Computed values

According to r2SCAN, the lanthanum yttrium oxide LaYO<sub>3</sub> (P3m1, no. 156) (remark: doubtful: it includes the strain energy of another functional's geometry) has a heat of formation of -3.73 eV atom⁻¹. According to SevenNet-l3i5 (machine-learned potential), AuSn<sub>2</sub>Bi<sub>2</sub> intermetallic (C222, no. 21) has a mean atomic volume of 28.3 Å3/atom. According to HSE06+D3(BJ), the cadmium mercury sulfide CdHgS<sub>2</sub> (R3m, no. 160) has a calculated band gap E<sub>g</sub> of 1.18 eV. At the PBE level, the sodium ruthenium iridium oxide Na<sub>4</sub>RuIrO<sub>6</sub> (C2, no. 5) shows a heat of formation of -1.26 eV atom⁻¹. According to rigid-ion Morse (force field), the barium titanium oxide BaTiO<sub>3</sub> (Amm2, no. 38) (+1% uniaxial strain along [010]) (remark: doubtful) has an E<sub>strain</sub> of 0.910 meV per atom and an applied uniaxial stress (σ > 0 for tension) of 2.248 GPa. According to LDA, Sb<sub>4</sub>Se<sub>3</sub>S<sub>3</sub> (Pmn2<sub>1</sub>, no. 31) (-1.6% biaxial strain in the (010) plane) (remark: doubtful: the k-points may have missed a band edge, or a crossing of bands) has a conduction-band effective mass of 0.38 mₑ. At the PBEsol level, GaAlNP (P3m1, no. 156) shows a bulk modulus of 119 GPa. At the PBEsol level, the magnesium silicide MgSi<sub>3</sub> (P-6m2, no. 187) (remark: doubtful: it includes the strain energy of another functional's geometry) shows a heat of formation of 0.30 eV atom⁻¹. According to CHGNet 0.3.0 (machine-learned potential), Hf3TiS8 (I-42m) (at 6 GPa) has a mean atomic volume of 19.0 Å3/atom. At the r2SCAN level, K<sub>2</sub>PO<sub>3</sub>F (Pnma, no. 62) (+2.4% uniaxial strain along [100]) shows a lattice parameter a of 7.727 angstrom, a length of lattice vector b of 5.904 angstrom, a c-axis lattice parameter of 10.00 angstrom, a crystallographic density D<sub>x</sub> of 2.564 g cm⁻³, an average distance from each atom to its closest neighbor of 1.867 angstrom and a shortest bond length from P to its first coordination sphere of 1.504 angstrom. Experiment gives K2PO3F (Pnma) a = 7.543, b = 5.953, c = 10.16 Å (Structure determination, on the paper's own axes). At the HSEsol level, B20 FeSi (-4.5% uniaxial strain along [111], other dimensions held) (remark: doubtful: the step to a band edge, which was taken from another method's bands, may not hold here) shows a calculated band gap E<sub>g</sub> of 1.21 eV. Experiment gives unstrained FeSi (B20 (ε), P213) a band gap of 0.05 eV. At the CHGNet 0.3.0 (machine-learned potential) level, 4H-SiC (+0.8% uniaxial strain along [1-100]) shows an E<sub>strain</sub> of 0.320 meV per atom and an applied uniaxial stress (σ > 0 for tension) of 1.154 GPa. At the r2SCAN+rVV10 level, the cesium lead zinc bromide Cs<sub>2</sub>PbZnBr<sub>6</sub> (Pmm2, no. 25) shows a calculated direct band gap of 2.419 eV. At the r2SCAN level, the magnesium osmium hydride Mg<sub>2</sub>OsH<sub>6</sub> (Fm-3m, no. 225) (-1.5% biaxial strain in the (111) plane) shows a calculated direct band gap of 3.797 eV. At the revPBE level, FePtNi<sub>6</sub> intermetallic (Pmm2, no. 25) shows a net spin moment of 0.87 μB per atom. At the MACE-MPA-0 (machine-learned potential) level, La4P2Se3 (P-6m2) shows a mean atomic volume of 31.9 Å3/atom. At the PBE+D3(BJ) level, BeBrCl (Pbam, no. 55) (-3% uniaxial strain along [001]) shows a distance from Br to its farthest first-shell neighbor of 2.179 angstrom and an average transverse strain of 0.631 %. According to MACE-MPA-0 (machine-learned potential), ScAlO3 (R3c) (remark: without LO-TO splitting) has a highest optical phonon frequency at Γ of 694 cm-1. At the PBEsol level, the tin silicide SnSi (P2<sub>1</sub>, no. 4) shows a bulk modulus of 37 GPa. At the PBE level, In<sub>2</sub>NAs (R3m, no. 160) (+3% biaxial strain in the (11-20) plane, other dimensions held) shows an average distance from each atom to its closest neighbor of 2.355 angstrom, a shortest bond length from N to its first coordination sphere of 2.217 angstrom and a distance from N to its farthest first-shell neighbor of 2.423 angstrom. At the PBEsol level, the strontium yttrium cobalt carbide SrYCo<sub>4</sub>C<sub>4</sub> (F222, no. 22) (-2% biaxial strain in the (001) plane) shows a lattice parameter a of 5.686 angstrom, a length of lattice vector b of 8.462 angstrom, a c-axis lattice parameter of 9.151 angstrom, a crystallographic density D<sub>x</sub> of 6.944 g cm⁻³, an average distance from each atom to its closest neighbor of 2.042 angstrom and a shortest bond length from C to its first coordination sphere of 1.868 angstrom. At the LDA level, Mg3Zn2O5 (R-3m) (-4.5% biaxial strain in the (0001) plane) shows a conduction-band effective mass of 0.32 mₑ. At the PET-OMat-S (machine-learned potential) level, Ca<sub>4</sub>SbNbS<sub>8</sub> (C2/m, no. 12) shows a bulk modulus of 40 GPa. At the PBEsol level, Sr2SnO4 (I4/mmm) (on the lattice of Sr2TiO4) shows an average distance from each atom to its closest neighbor of 2.090 angstrom and a mean distance d<sub>avg</sub> of the 6 nearest atoms from the Sn site of 1.983 angstrom. At the PBE level, the vanadium oxide VO<sub>2</sub> (Pmc2<sub>1</sub>, no. 26) (remark: not the ground state; doubtful: the cell's symmetry or starting geometry may have kept it from a lower structure) shows a net spin moment of 0.00 μB per atom. At the GW (G₀W₀@PBE) level, AuScO2 (P63/mmc) (+3% biaxial strain in the (0001) plane) (remark: doubtful: the step to a band edge, which was taken from another method's bands, may not hold here) shows a calculated band gap E<sub>g</sub> of 3.42 eV. According to LDA, the aluminum tantalum oxide AlTaO<sub>4</sub> (Cmmm, no. 65) (+2% biaxial strain in the (100) plane, other dimensions held) has an E<sub>strain</sub> of 14.75 meV per atom and a half-trace of the in-plane stress tensor (compression negative) of 11.88 GPa. At the WC level, the barium strontium zirconium oxide BaSrZr<sub>2</sub>O<sub>6</sub> (P4/mmm, no. 123) (-1.5% biaxial strain in the (001) plane) shows a calculated direct band gap of 3.392 eV. According to HSE06@PBE, the gallium aluminum oxide Ga<sub>3</sub>AlO<sub>6</sub> (R3, no. 146) has a calculated direct band gap of 4.803 eV. In experiments on Al0.5Ga1.5O3 (alloy, monoclinic beta, C2/m), the band gap is 5.15 eV (film, XPS energy loss onset). At the PBE level, CsCl-type MgRh (Pm-3m, no. 221) shows an electronic density of states near the Fermi level (within about 0.2 eV) of 0.594 states/eV per atom and an average v<sub>F</sub> of 6.215 10⁵ m/s. At the LDA level, Ga2AlP3 (P3m1) shows a mean atomic volume of 20.1 Å3/atom. According to MACE-MPA-0 (machine-learned potential), B<sub>5</sub>P<sub>3</sub>As<sub>2</sub> (R3m, no. 160) (+3% biaxial strain in the (0001) plane) has a mean atomic volume of 13.1 Å3/atom.